With HSE06, we obtain for Ni2CuSn (Fm-3m) ((111)-plane biaxial strain: -3%) a volume of 12.5 Å³/atom. In experiments on unstrained Ni2CuSn (Fm-3m), the volume is 13.05 Å³/atom (diffraction). Calculations on CaTaNO2 (P4mm) with PBEsol yield a static dielectric constant of 30.7. With r2SCAN, we obtain for ScBi3Ru2O9 (C2/m) a net magnetic moment of 0.15 μB/atom. Calculations on CdIrF6 (R-3) with optB86b-vdW yield a density of states within about 0.2 eV of the Fermi level of 0.865 states/eV per atom, a spin polarisation near the Fermi level of -97.04 % and a largest spin moment on one atom of 0.697 μB. With revTPSS, we obtain for Al5InP2As4 (P3m1) a hole mass (harmonic mean over directions) of 0.289 m_e and a median energy of the optical transitions of 4.465 eV. With HSE06, we obtain for MgHgZn4Te6 (P3m1) a computed smallest direct gap of 1.383 eV. With MACE-MPA-0 (machine-learned potential), we obtain for Sr3Pd (P6322) a volume of 43.4 Å³/atom. With HSE06, we obtain for Ca4SiGeO8 (Cmmm) a formation energy of -2.80 eV/atom. With r2SCAN-L, we obtain for Co8Fe4AlSi3 (Pm-3m) a formation energy of -0.37 eV/atom. With PBEsol, we obtain for Ag3PSe4 (Pmn21) a computed band gap of 0.33 eV. With HSE06, we obtain for KUCuS3 (Cmcm) a largest spin moment on one atom of 1.872 μB. Calculations on GeSc2Se2Te2 (R-3m) with r2SCAN yield a volume of 30.0 Å³/atom. With MACE-MPA-0 (machine-learned potential), we obtain for Pb6MoW3O18 (R3) a volume of 17.6 Å³/atom. Calculations on RbTiPO5 (Pna21) (at 5 GPa) with r2SCAN (remark: doubtful) yield a mean electron effective mass of 2.17 m_e. Calculations on Mg4RhPdGe2 (P-6m2) with SG4 yield a volume of 17.3 Å³/atom. With HSE06+D3(BJ), we obtain for Tl2O (R-3m) a computed band gap of 1.04 eV.